First-principles data

Formula; Symmetry; Case; experimental value; Method; Result
In3P2As; I-4m2; -; -; optB88-vdW; calculated energy gap 0.00 eV
FeCoNi; P3m1; -2% uniaxial strain parallel to [0001]; unstrained Fe0.333Co0.333Ni0.333 (alloy, Fm-3m): saturation moment per atom 1.702 μB (5 K, SQUID magnetometry); GGA-PBEsol; magnetization M 1.54 μB per atom
Ti3Pb; P63/mmc; +2.4% equibiaxial strain in (0001); -; EAM (force field); "strain energy 5.990 meV/atom; average in-plane stress (σ_xx + σ_yy)/2 (tensile > 0) 1.685 GPa"
Ga3AlAs4; P3m1; +0.75% uniaxial strain parallel to [0001]; -; MACE-MPA-0+D3(BJ) (machine-learned potential); lowest optical-branch frequency at the BZ center (negative for an imaginary mode) 50.18 cm⁻¹
hexagonal Na3Sb; P63/mmc; -1.2% equibiaxial strain in (11-20); -; GGA-PBEsol; lowest optical-branch frequency at the BZ center (negative for an imaginary mode) 45.23 cm⁻¹
WC-type MoN; P-6m2; -; "a = 2.86, c = 2.8 Å (Bh (WC type)); MoN (hexagonal): density 9.2 g/cm³ (298 K)"; GGA-PBEsol; "lattice constant a 2.846 Å; c 2.827 Å; ρ 9.208 g cm⁻³; average nearest-neighbor distance 2.167 Å; shortest N–X distance (X in the first shell) 2.167 Å; maximum first-shell N–neighbour separation r_max 2.167 Å"
Na3Li3As2; P3m1; -; -; HSE06@PBE; calculated minimum direct energy gap 1.305 eV
TaNb3O8; C2/m; +2% uniaxial strain parallel to [100]; -; revPBE; electronic DOS in a window of about ±0.4 eV centered on the Fermi energy 0.460 states/eV per atom
Cd3Zn2S5; I4/mmm; -; -; SevenNet-l3i5 (machine-learned potential); formation energy from the elements -0.47 eV/atom
WMo; Cmme; -; -; r²SCAN; lowest optical-branch frequency at the BZ center (negative for an imaginary mode) 105.7 cm⁻¹
half-Heusler TiCoAs; -; +1.5% shear, axes [001] and [110]; -; GW (G0W0 from PBE); calculated energy gap 1.65 eV
Ga2SeS; -; 2D sheet, in-plane ε_xx = ε_yy = +2%; -; PBE+SOC; ionisation energy 5.91 eV
Tl2TaNbO6; P4/mmm; +1% uniaxial strain parallel to [110]; -; MACE-MPA-0+D3(BJ) (machine-learned potential); "strain energy 0.907 meV/atom; uniaxial tensile stress (negative in compression) 2.155 GPa"
Hf2CN; P4/mmm; -1.6% biaxial strain in the (001) plane; -; GGA-PBEsol; strain perpendicular to the (001) plane 0.602 %
NaLiNb2O6; R3; +2% biaxial strain parallel to (11-20), zero out-of-plane strain; -; PET-OMat-S (machine-learned potential); "strain energy 5.672 meV/atom; average in-plane stress (σ_xx + σ_yy)/2 (tensile > 0) 3.534 GPa"
In3Ga4AlAs8; Pm; -; -; PET-OMat-S (machine-learned potential); bulk modulus 55 GPa